Simulation summary

SnSi₂Ge₃ (space group I4̄m2, no. 119); PBE0@PBE; calculated band-gap energy: 1.47 eV
fluorite cadmium(II) fluoride (space group Fm3̄m, no. 225); PBEsol; calculated band-gap energy: 2.70 eV; vs expt.: band gap = 8.0 eV (cubic fluorite)
GaS (space group R3m), sheet, 4 layers; PBE+D4; calculated band-gap energy: 1.73 eV; vs expt.: GaS (3-layer polytype, R3m): band gap = 2.53 eV (nanostructure, optical)
HfSiC2 (space group R3m), (11-20) surface, 6.6 Å film; PBEsol; calculated band-gap energy: 0.82 eV
ordered Al₁.₅Ga₀.₅O₃ (space group Cm, no. 8); PBEsol; calculated band-gap energy: 3.69 eV; vs expt.: Al1.5Ga0.5O3 (alloy, R-3c): band gap = 7.88 eV (film, XPS energy-loss onset)
marcasite-type copper diselenide; rVV10; calculated band-gap energy: 0.00 eV; vs expt.: CuSe2 (phase not stated): band gap = 0 eV (a metal, no gap)
2H-Si₀.₅Ge₀.₅, (112̄0) slab, 7.8 Å film, hydrogen-capped; LDA; calculated band-gap energy: 1.58 eV; vs expt.: Si0.5Ge0.5 (alloy, amorphous): optical gap = 1.43 eV (film, hydrogenated a-Si,Ge:H, about 50 at.% Ge, magnetron sputtered, Tauc plot)
ordered In₀.₅Ga₀.₅P₀.₅As₀.₅ (space group P3m1, no. 156); PBE+D3(BJ); calculated band-gap energy: 0.00 eV
GaPtCa (space group Pnma, no. 62), (010) slab, 6.6 Å film; PBEsol; calculated band-gap energy: 0.00 eV
AlInSe₃ (space group R3c, no. 161), (112̄0) slab, 13.3 Å film; PW91; calculated band-gap energy: 0.88 eV
ZnCd₂STe₂ (space group Imm2, no. 44), (010) slab, 6.5 Å film; LDA; calculated band-gap energy: 0.83 eV
Ge₂Si (space group P3m1, no. 156), (112̄0) slab, 4.0 Å film, hydrogen-capped; HSE06@PBE; calculated band-gap energy: 2.80 eV
alpha-germanium monoselenide, two-dimensional (2D) nanosheet, 1 layer; HSE06; calculated band-gap energy: 1.62 eV; vs expt.: GeSe (Pnma): band gap = 1.26 eV (nanostructure, 4 layers, diffuse reflectance)
CuCdS₂ (space group P3m1, no. 156); PBEsol; calculated band-gap energy: 0.00 eV
wurtzite aluminium phosphide (space group P6₃mc, no. 186), (101̄0) slab, 16.8 Å film; vdW-DF-cx; calculated band-gap energy: 1.77 eV; vs expt.: bulk AlP (phase not stated): band gap = 2.5 eV (rounded value)
B2 RuSc, (110) slab, 4.5 Å film; PBEsol; calculated band-gap energy: 0.00 eV
GaSc₃O₆ (space group R3, no. 146); AM05; calculated band-gap energy: 4.27 eV
ferroelectric orthorhombic zirconium dioxide, (100) slab, 7.9 Å film; HSE06@PBE; calculated band-gap energy: 5.49 eV; vs expt.: ZrO2 (phase not stated): band gap = 5.8 eV (gate oxide)
BiSbScFeO₆ (space group R3, no. 146); HSE06; calculated band-gap energy: 2.97 eV
tetraindium tritelluride (space group R3̄m, no. 166), (101̄1) slab, 3.7 Å film; r2SCAN; calculated band-gap energy: 0.00 eV; vs expt.: bulk In4Te3 (In4Se3 type, orthorhombic, Pnnm): band gap = 0.48 eV (direct)
3R-indium monoselenide; HSE06@PBE; calculated band-gap energy: 0.86 eV; vs expt.: band gap = 1.26 eV (300 K, Photoluminescence)
MoTiTe₄ (space group C2/m, no. 12), two-dimensional (2D) nanosheet, 1 layer; r2SCAN; calculated band-gap energy: 0.00 eV
L10 iron platinum, (110) slab, 11.4 Å film; PBEsol; calculated band-gap energy: 0.00 eV
ordered W₀.₅Mo₀.₅STe (space group Cm, no. 8); r²SCAN+D3(BJ); calculated band-gap energy: 1.00 eV
ordered Zr₀.₂₅Ti₀.₇₅O₂ (space group Cmmm, no. 65), (100) slab, 9.7 Å film; LDA; calculated band-gap energy: 1.56 eV
Cu₅Ni (space group C2/m, no. 12), (100) slab, 11.4 Å film; r2SCAN; calculated band-gap energy: 0.00 eV
ordered W₀.₅Mo₀.₅S₂ (space group Cm, no. 8); GLLB-SC; calculated band-gap energy: 1.27 eV; vs expt.: W0.5Mo0.5S2 (alloy, P63/mmc): band gap = 1.4 eV (photoluminescence at ambient conditions)
Al₂NP (space group P3m1, no. 156), (112̄0) slab, 3.5 Å film; rSCAN; calculated band-gap energy: 2.95 eV
AgAu₅ (space group C2/m, no. 12), (100) slab, 14.3 Å film; PBE; calculated band-gap energy: 0.00 eV
S-phase Al₂CuMg, (001) slab, 14.1 Å film; r2SCAN; calculated band-gap energy: 0.00 eV
ordered Ba₀.₅Sr₀.₅ZrO₃ (space group Cmcm, no. 63); HSE06; calculated band-gap energy: 4.95 eV
Ge₂BiSb₃Te₈ (space group Pm, no. 6), two-dimensional (2D) nanosheet, 1 layer; HSE06@PBE; calculated band-gap energy: 0.68 eV